According to SevenNet-l3i5 (machine-learned potential), substitutional chlorine on the oxygen site (ClO) (site 4 of 4) in Ba₂ZnSi₂O₇ (C2/c) (1 of 14 replaced) has a substitution energy of 3.50 eV.

According to DFT (LDA), NaSe (disodium diselenide) (P6₃/mmc) has a heat of formation of -0.87 eV atom⁻¹. As measured, it has a formation enthalpy of -193.9 kJ/mol (reaction calorimetry in liquid ammonia).